WTiSi2 (Pmm2) was studied in r²SCAN, where its a equals 3.067 angstrom, its b lattice parameter equals 4.011 angstrom, its lattice parameter c equals 4.732 angstrom, its mass density equals 8.210 g/cm³, its mean distance to the closest neighbouring atom equals 2.604 angstrom and its min. Ti–1NN distance equals 2.623 angstrom.
Within HSE06@PBE, ordered Sn0.25Si0.75O2 (C2/m) (at the lattice parameters of GeSi3O8) is found to have a calculated minimum direct energy gap of 6.116 eV.
CoCuInSb (Pmn21) (+1.2% biaxial strain in the (001) plane) was studied in GGA-PBE, where its V/N equals 18.4 Å^3/atom.
PtSTe (Cm) was studied in WC, where its N(E) within ~0.4 eV of EF equals 0.285 states/eV per atom.
InVP2Br2 (P-6m2) ((0001)-plane biaxial strain: +1%) was studied in PBE+D3(BJ), where its a equals 3.703 angstrom, its lattice parameter c equals 11.72 angstrom, its mass density equals 4.622 g/cm³, its mean distance to the closest neighbouring atom equals 2.603 angstrom, its min. In–1NN distance equals 2.924 angstrom and its maximum distance from In to its first-shell neighbors equals 2.924 angstrom.
Within SevenNet-0 (machine-learned potential), ordered MnZr0.5Ti0.5O3 (R3) (remark: not the ground state) is found to have a compression modulus of 133 GPa.
Within GGA-PBEsol, cesium chromium tribromide (C2/m) (at the lattice parameters of CsCrCl3) is found to have a mean distance to the closest neighbouring atom of 2.768 angstrom and a mean first-shell distance ⟨R⟩ for the Br site of 2.578 angstrom.
Within DFT-LDA, InGa5N6 (P3m1) (remark: doubtful: it includes the strain energy of another functional's geometry) is found to have a ΔEf of -0.59 eV/atom.
TaNbO5 (Cm) was studied in PBE0@PBE, where its calculated minimum direct energy gap equals 5.539 eV.
Within PBE+U, CaV2O5 (Pmmn) is found to have a V/N of 13.2 Å^3/atom.
Pb2BiTaO6 (Pmna) was studied in GGA-PBEsol, where its V/N equals 15.0 Å^3/atom.
ordered Ge0.0625Si0.9375 (Amm2) ((010)-plane biaxial strain: -2.4%) was studied in PET-OMAD-S (machine-learned potential), where its V/N equals 19.6 Å^3/atom.
Within RPBE, MgSiNSb (P3m1) (+1% strain applied along the [0001] axis) is found to have a V/N of 20.9 Å^3/atom.
Sn2LaNbO6 (C2/m) was studied in GGA-PBE (remark: doubtful), where its mh* (harmonic average over directions) equals 1.024 m_0.
Cd4SeTe3 (Pmm2) (-4.5% biaxial strain in the (100) plane) was studied in WC, where its electron effective mass equals 0.05 m_0.
Within GGA-PBEsol, ScIn3O6 (Cm) is found to have a ΔEf of -2.08 eV/atom.
SnSi2O6 (C222) (at 3 GPa) was studied in PET-MAD-S 1.6 (machine-learned potential), where its V/N equals 15.6 Å^3/atom.
Ca2RuTaO6 (P4/mmm) was studied in GGA-PBEsol, where its magnetic moment equals 0.10 μB/atom.
Within GLLB-SC, GeBi3SbTe7 (P3m1) (at 4 GPa) is found to have an electron effective mass of 0.06 m_0.
Hf2ZrNb2N5 (R-3m) ((0001)-plane biaxial strain: -2%) was studied in MACE-MPA-0 (machine-learned potential), where its E_strained − E_unstrained equals 9.794 meV atom⁻¹ and its ⟨σ∥⟩ (tension positive) equals -6.940 GPa.
Within GGA-PBE, tetragonal lead titanate (remark: doubtful: it relaxed to a cell whose proportions differ from the given one's by over 8%) is found to have a calculated band gap of 1.88 eV.
ordered AlAs0.5Sb0.5 (P3m1) was studied in GGA-PBE (remark: without LO-TO splitting), where its ω_max(Γ) equals 344 cm⁻¹.
Within r²SCAN, antimony pentoxide (P21/c) ((100)-plane biaxial strain: -1.6%) is found to have a maximum distance from O to its first-shell neighbors of 2.149 angstrom and a relative change in the (100) interplanar spacing of 1.370 %.
Within GGA-PBE, orthorhombic indium monosulfide (input structure in space group P21/c) (remark: doubtful: it includes the strain energy of another functional's geometry) is found to have a ΔEf of -0.51 eV/atom. In experiments on it, the formation enthalpy is -140 kJ/mol (298 K, thermochemical tables).
Within GGA-PBEsol, wurtzite GeC (P63mc) (at 4.5 GPa) is found to have a calculated minimum direct energy gap of 3.071 eV.
Within MEAM (force field), hcp Co (P63/mmc) (-1.2% biaxial strain in the (0001) plane) is found to have an E_strained − E_unstrained of 3.866 meV atom⁻¹ and a ⟨σ∥⟩ (tension positive) of -4.786 GPa.
nitratine (sodium nitrate) ((0001)-plane biaxial strain: -0.75%) was studied in HSE06@PBE, where its calculated band gap equals 5.18 eV.
Ru2Co2PtAl5 (P4mm) was studied in MACE-MPA-0 (machine-learned potential), where its compression modulus equals 193 GPa.
anti-Ruddlesden-Popper Sr4Sb2O was studied in GGA-PBEsol, where its calculated minimum direct energy gap equals 0.986 eV.
Within GGA-PBE, Li5TaO5 (C2/m) (-1.6% strain applied along the [100] axis) is found to have a maximum distance from Ta to its first-shell neighbors of 2.020 angstrom and an avg. transverse strain εT of 0.272 %.
Au2PbP2 (Cmcm) was studied in DFT-LDA (remark: doubtful: it includes the strain energy of another functional's geometry), where its ΔEf equals -0.14 eV/atom.
Within GGA-PBEsol, a sheet of Ge3Si3P4As2 is found to have an a of 3.605 angstrom, a b lattice parameter of 20.95 angstrom, a mean distance to the closest neighbouring atom of 2.318 angstrom, a thickness between the outermost atoms of 4.982 angstrom, a min. Si–1NN distance of 2.259 angstrom and a maximum distance from Si to its first-shell neighbors of 2.405 angstrom.